Hf3Cu4Ge2 (hafnium copper germanide) (space group P-62m) by r²SCAN → room-temperature resistivity 61.0 μΩ cm
BaMg2Au2 (space group I4/mmm) by r²SCAN → room-temperature resistivity 15.0 μΩ cm
VWMo2 intermetallic (space group Fm-3m) by r²SCAN → room-temperature resistivity 4.3 μΩ cm
LuNiSi2 (lutetium nickel silicide) (space group Cmcm) by r²SCAN → room-temperature resistivity 18.0 μΩ cm
Sc4Sb3Se (space group Cmmm) by PBEsol+SOC → room-temperature resistivity 22.0 μΩ cm
ScTeS (space group Cmcm) by r²SCAN → room-temperature resistivity 36.0 μΩ cm
Ti6CN (space group P-31c) by r²SCAN → room-temperature resistivity 240.0 μΩ cm
Mn2CoIn intermetallic (space group Imm2) by PBEsol → room-temperature resistivity 98.0 μΩ cm
Rh7Zn5B3 (rhodium zinc boride) (space group Pmma) by PBEsol → room-temperature resistivity 15.0 μΩ cm
Co3NiPt4 (space group I4/mmm) by PBEsol → room-temperature resistivity 4.5 μΩ cm
YRh3Si2 (space group Imma) by r²SCAN → room-temperature resistivity 23.0 μΩ cm
SrCoB (strontium cobalt boride) (space group P4/nmm) by r²SCAN → room-temperature resistivity 19.0 μΩ cm
Rh2Ga9 intermetallic (space group Pc) by PBEsol → room-temperature resistivity 67.0 μΩ cm
La2Ru5Ga9 (space group I4/mmm) by r²SCAN → room-temperature resistivity 48.0 μΩ cm
CaMg2Rh (space group Pnma) by r²SCAN → room-temperature resistivity 20.0 μΩ cm
Y2Pt2In intermetallic (space group P4/mbm) by PBEsol+SOC → room-temperature resistivity 47.0 μΩ cm
LaRh6Si4 (space group P-6m2) by r²SCAN → room-temperature resistivity 22.0 μΩ cm
AlTiN2 (space group P4/mmm) by r²SCAN → room-temperature resistivity 13.0 μΩ cm
Y4Pd3Cu (space group Pmm2) by r²SCAN → room-temperature resistivity 22.0 μΩ cm
ordered Hf0.5Zr0.5Al2 (space group F-43m) by r²SCAN → room-temperature resistivity 31.0 μΩ cm
Cu6Zn intermetallic (space group R-3) by r²SCAN → room-temperature resistivity 2.3 μΩ cm
Sn4As3 (tin arsenide) (space group R-3m) by r²SCAN → room-temperature resistivity 23.0 μΩ cm [experimental value: resistivity = 34 μΩ cm (single crystal, in the basal plane, 300 K, four-probe)]
Sc5SiS4 (space group I4/m) by r²SCAN → room-temperature resistivity 22.0 μΩ cm
BaLa2Te3 (barium lanthanum telluride) (space group P-3m1) by PBEsol+SOC → room-temperature resistivity 40.0 μΩ cm